Compound	Space group	System	Theory	Remark	Volume [Å³/atom]	lab value
Al1 In1 Ni2 Pt2 Ti2	P$\bar{4}$m2	+1% [001] uniaxial strain	r2SCAN	-	14.7	-
rocksalt SnSe	Fm$\bar{3}$m	+2.4% [110] uniaxial strain	PBEsol	-	26.5	unstrained SnSe (Fm-3m): volume 27.27 Å³/atom (diffraction)
Al1 Ga1 S4 Sr1	P4/nbm	-	r2SCAN0	-	23.6	-
In1 O3 Sb1	R3m	at p = 3 GPa	r2SCAN	-	15.2	-
K1 La1 Rb1 Te4 Y1	P2/m	-	HSE06	-	38.6	-
In1 S3 Sn1	P$\bar{3}$1m	-	rVV10	-	25.4	-
Li2O	Pnma	+0.8% uniaxial strain along [100]	PET-OMAD-S (machine-learned potential)	-	7.6	unstrained Li2O (Fm-3m): volume 8.22 Å³/atom (diffraction)
Al2 B3 N5	I$\bar{4}$m2	(100) biaxial strain, ε = +1%	r2SCAN	-	7.7	-
Ag2 Ga4 Hg1 La2 Zn1	C222	-	r2SCAN	-	21.0	-
P1 Si1	R3m	at p = 2 GPa	PET-MAD-S 1.6+D3(BJ) (machine-learned potential)	-	19.1	P1 Si1 (Cmc21) at ambient pressure: volume 20.64 Å³/atom (293 K, diffraction)
Cd1 S1 Se4 Zn4	R3m	-	MACE-MPA-0 (machine-learned potential)	-	24.2	-
Pt7Ni2	P-31m	+1.6% biaxial strain in the (11-20) plane	HSE12s	doubtful	14.9	-
Cu3 K1 P2 Rb2	R$\bar{3}$m	-	LDA	-	23.1	-
Ag2 Ca3 Mg1	P4/mmm	-	MS0	-	27.6	-
Ag1 S2 Y1	P$\bar{4}$2$_{1}$m	-	r2SCAN	-	21.9	-
Al2 Nb1 O8 Ta1	Immm	-	HISS+SOC	-	10.1	-
TaP	I41md	+0.8% biaxial strain in the (001) plane	PBEsol	-	15.6	-
Br1 Cl1 I1 In1 Mg1	Pmmm	-	vdW-DF	-	33.7	-
Ag3 Cu1 In2	P2/m	-	r2SCAN	-	17.9	-
C15 YIr$_{2}$	Fd$\bar{3}$m	-	AM05+U	-	17.5	volume 17.75 Å³/atom (diffraction)
Cd1 Mg1 S1 Se1	R3m	(0001) biaxial strain, ε = +1.5%	PBEsol	-	25.7	-
Cu7 Ge1	Fm$\bar{3}$m	-	AM05	-	11.7	-
B2 P1 Sb1	C2/m	-	r2SCAN	-	12.9	-
Al1 Ga1 In2 Sb4	Cm	-	HISS+SOC	-	31.4	-